DFT results

- Br substituting for one Si atom in the outermost atomic layer of Si-terminated Mo$_3$Si(110), Br moves off-site on relaxation: BEEF-vdW on rescaled rev-vdW-DF2 geometries (remark: the same calculation in rev-vdW-DF2 missed its lab check on pure metals) E$_f$(Br_Si) vs. HBr(g) − 0.5 H$_2$(g) and solid Si 0.32 eV, ΔE$_{seg}$ (this site minus the equivalent site at 3.2 Å depth) -5.16 eV
- amorphous Si3N4 with 4.3 NH2 and 4.3 NH per nm², Mo(CO)6 adsorbed on a full inhibitor layer of hexafluoroacetylacetone (enol) (bound by Hhfac + NH2* → C5HO2F6* + NH3; 1.7 per nm²), 1.16 nm² cell: optB88-vdW//r2SCAN+rVV10 (remark: not checked against measurements; one patch of a glass that a learned potential made; the slab has a lower form) E$_{ads}$ of the molecule (negative = bound) -0.65 eV
- zirconia in Pca2$_1$, #29, F in an interstitial position: DD-RSH-CAM (remark: a lower state may be missing; the guest may have taken a host atom's site; a further charge may be stable; this method missed its lab check) maximum stable charge state 1 e
- bare Si(100), with buckled dimers (p(2×2)), C atom (bonded to O and Mo; C-O 1.14 Å, C-Mo 2.07 Å; one of 3 alike) of intact adsorbed Mo(CO)6, coverage 0.85 per nm²: r2SCAN ΔSCF on r2SCAN+rVV10 geometries (remark: not checked against measurements; at best metastable, as a reacted form is lower) initial-state part of the C 1s shift (relative to C bonded to O and Mo in gaseous hexacarbonylmolybdenum) 0.13 eV
- a-InGaZnO$_4$ (cooling rate 3 K/ps), Zn atom (bonded to 4 O; 3.35 Å from the defect) at an O vacancy holding one H (charge -1; as H on metal; the missing O was bonded to 3 Ga; nearest metals Ga at 1.9 Å, Ga at 2.4 Å, Ga at 2.5 Å, Ga at 2.7 Å and Zn at 3.4 Å): DFT (r2SCAN) (remark: not checked against measurements; a learned potential made the glass; it may ionize in a larger cell; metals trap two of the electrons, and in HSE06 such forms are almost never as stable as charge +1; without the cell's charged background, about 0.2 eV higher per unit of positive charge; with the core hole its sign may differ) initial-state chemical shift of the Zn 1s binding energy from its mean in the defect-free film -0.48 eV, initial-state contribution to the Zn 1s binding energy shift, referenced to the same atom with no defect present 0.11 eV
- CH$_3$CH* → CH$_2$CH* + H* on the Si-terminated C54-TiSi$_2$(111) surface: rev-vdW-DF2 (remark: not checked against measurements) ΔE$_{rxn}$ (species adsorbed separately) 0.01 eV
- pristine Mo(110), reaction MoO2Cl2 → MoO2Cl* + Cl* at a full inhibitor layer of acetylacetone (enol) (bound by Hacac → C5H7O2* + ½ H2; 3.3 per nm²), less one molecule per cell,, slab cell with a surface area of 1.54 nm²: rev-vdW-DF2//r2SCAN+rVV10 (remark: not checked against measurements; its electronic state is in doubt) reaction energy from the separated reactants to the adsorbed products -2.36 eV
- B20 PtAl in P213: RPBE//rev-vdW-DF2 E$_{form}$ -1.02 eV per atom; vs measured: formation enthalpy = -199.9 kJ/mol (quoted from the de Boer and Pretorius compilations)
- monoclinic hafnium oxide, W in an interstitial position: G0W0@r2SCAN + r2SCAN relaxation energies (remark: a lower state may be missing; spin-orbit coupling matters here, and is left out; less sure for a partly filled d or f shell; the host's gap may be too narrow; not converged with the cell's size; not checked against measurements) (2+/1+) double donor level above the valence band 3.94 eV, (1+/0) donor level above the valence band 4.47 eV
- [Ca(OH)$_2$(H$_2$O)$_6$] in water, distorted dodecahedral, singlet: B3LYP-D4/C-PCM with no outer waters distance from the most positive H to its bonded O atom 0.970 Å, zero-point energy (ZPE) 435.6 kJ mol⁻¹, ligancy of Ca 8
- dissociative electron ionisation of an isolated InH(NH$_2$)$_2$ molecule into In(NH$_2$)$_2$⁺, atomic hydrogen and 2 outgoing electrons: B2GP-PLYP-D3(BJ)//ωB97X-D3(BJ) (remark: not checked against measurements) 0 K thermochemical threshold energy 9.59 eV
- reaction Hf(N(CH3)2)4(NH)* → Hf(N(CH3)2)4* + NH* on Hf/N-terminated HfN(100): RPBE//rev-vdW-DF2 (remark: this method puts whole depositions too far uphill; the program warned about an electronic state) ΔE$_{rxn}$ (species adsorbed separately) 1.50 eV